## Ti2Mo2CN3 in Imm2, +4.5% shear strain between [001] and [100]
GGA-PBE results
density of states within about 0.2 eV of the Fermi level: 0.376 states/eV per atom
energy relative to the unstrained cell: 10.80 meV/atom
shear stress: 7.676 GPa

## C15 Au2Pb
GGA-PBEsol results
volume: 21.0 Å³/atom
measured: volume 20.75 Å³/atom (diffraction)

## KNa4LiSb2 in R-3m
GGA-PBEsol results
theoretical smallest direct gap: 0.517 eV

## TiH2 in #139, on the lattice of ZrH2
GGA-PBEsol results
density of states within about 0.2 eV of the Fermi level: 0.403 states/eV per atom
mean Fermi velocity: 2.439 10⁵ m/s
shear modulus (Hill average): 31.01 GPa
Young's modulus (Hill average): 76.00 GPa
elastic constant C11: 108.0 GPa
elastic constant C12: 23.46 GPa

## Hf2ZrCN2 in P3m1
PET-OMAD-S (machine-learned potential) results
energy of formation: -1.69 eV/atom

## Fe3CoNi2 in #12, +1% biaxial strain in the (001) plane
SevenNet-0 (machine-learned potential) results
energy relative to the unstrained cell: 1.223 meV/atom
mean in-plane stress, positive in tension: 1.706 GPa

## AuCu3-type ScIn3 in #221
GGA-PBE results
volume: 23.1 Å³/atom
measured: volume 22.18 Å³/atom (diffraction)

## Pb3HfZr2O9 in Cmmm
r²SCAN results
volume: 14.3 Å³/atom

## HfSe2, ultrathin sheet, +0.8% biaxial strain in its plane
LDA results
remark: without LO-TO splitting
top optical phonon: 224 cm-1

## PdCoSe2 in #166, +2.4% biaxial strain in the (0001) plane
GGA-PBE results
strain normal to the (0001) plane: -1.225 %

## cristobalite-type BPO4 in I-4
MACE-MPA-0 (machine-learned potential) results
shear modulus (Hill average): 60.91 GPa
Young's modulus (Hill average): 134.2 GPa
elastic constant C11: 154.6 GPa
elastic constant C12: -45.28 GPa
elastic constant C13: 41.23 GPa
elastic constant C33: 148.2 GPa

## Ni6AuCu2Sn3 in #71, +1% biaxial strain in the (100) plane
MACE-MPA-0 (machine-learned potential) results
volume: 14.0 Å³/atom

## Ta2VP3 in #174
GGA-PBE results
remark: doubtful: it includes the strain energy of another functional's geometry
energy of formation: -0.33 eV/atom

## hcp Cu in #194, +1.2% biaxial strain in the (11-20) plane
GFN1-xTB (tight binding) results
energy relative to the unstrained cell: 1.108 meV/atom
mean in-plane stress, positive in tension: 1.004 GPa

## GeSi2O6 in #21, +3% uniaxial strain along [010]
LAK results
mean electron mass: 0.51 m_e

## TiO2 in Fm-3m, on the lattice of HfO2
GGA-PBE results
hole mass (harmonic mean over directions): 0.568 m_e
measured: unstrained TiO2 (anatase, I41/amd): hole mass 0.8 m_e